crystal, symmetry, system, measured, method, remark, result
Pb2WO5, C2/m, -, "a = 14.213, b = 5.801, c = 7.348 Å (single crystal, 297 K, single-crystal X-ray diffraction, on the paper's own axes)", DFT-PBE, -, density ρ 7.485 g/cc; mean nearest-neighbour distance 2.004 Å; unit cell dimension a 14.41 Å; b 5.961 Å; lattice parameter c 7.540 Å; conventional unit-cell parameter β 111.7 deg
ordered TiSi0.5Ge0.5, "Pmmm, no. 47", "Si_Ti^0 (site 2 of 2), 32 atoms/cell", -, DFT-PBE, -, average DOS within approximately ±0.4 eV of the Fermi level 0.645 states/eV per atom
Sn2Ge2C, "Cm, no. 8", "(010) facet, 3.9 Å thick layer", -, PBEsol+D3(BJ), -, electron affinity 3.9 eV
Ni3Cs2Se4, "Fmmm, no. 69", "(110) facet, 8.1 Å thick layer", -, DFT-PBE, -, mean nearest-neighbour distance 2.595 Å; separation of the film's two opposite outermost atomic planes 6.827 Å; shortest interatomic distance d_min 2.183 Å
TiO2-II, "Pbcn, no. 60", "P_O, substitution level 1/16", -, DFT-r2SCAN, -, net spin magnetic moment per cell 1 μB; highest spin moment of any atom 0.265 μB
Cu7NaO4, "C2/m, no. 12", -, -, DFT-PBE, -, calculated max. energy gap near E_F 0.686 eV; calculated electronic gap between occupied and empty levels 0.686 eV
dolomite-type BaB2TiO6, -, "Zr_Ti, substitution level 1/4", -, DFT-PBEsol, -, substitution energy E_sub -1.0 eV
trigonal Te, P3221, "(0001) surface, 15.9 Å film", -, DFT-PBE, doubtful: it includes the strain energy of another functional's geometry, surface energy 0.4 J m⁻²
ordered Sn0.25Si0.25Ge0.5, "P-4m2, no. 115", "Sn_Ge^0, 32 atoms/cell", -, DFT-r2SCAN, -, average outward displacement of the defect's nearest neighbors 0.131 Å; greatest distance moved by any host atom 0.135 Å
SrMg2As2, P-3m1, "Li substituting for Mg, under -3% of biaxial strain in the (0001) plane (on the ordered crystal's own axes), 1 in 12", -, SevenNet-0 (machine-learned potential), -, substitution energy E_sub 0.3 eV
BiLiBr4, "C2/m, no. 12", "two-dimensional structure, layer count 2", -, PBEsol+D3(BJ), -, electron affinity 4.6 eV
zinc-blende GaSb, -, "Va_Sb^0, supercell size: 32 atoms, chemical potential limit: Sb-rich", -, DFT-PBE, doubtful: it includes the strain energy of another functional's geometry, defect formation energy 2.4 eV
Sn3TiO8, "P3m1, no. 156", -, -, rigid-ion Morse (force field), -, cell volume per atom 27 Å³/atom
ordered Al0.75In0.25, "R-3m, no. 166", "H_i^0, (111) biaxial strain ε = -1.5%, 36-atom cell, In-rich limit", -, DFT-PBE, -, defect formation energy 0.6 eV
ordered HgS0.5Te0.5, "R3m, no. 160", "(11-20) facet, 6.5 Å thick layer", -, DFT (LDA), -, surface energy 0.3 J m⁻²
In4AlP2As3, C2, "(100) surface, 18.7 Å film", -, DFT-PBEsol, -, electron affinity 3.5 eV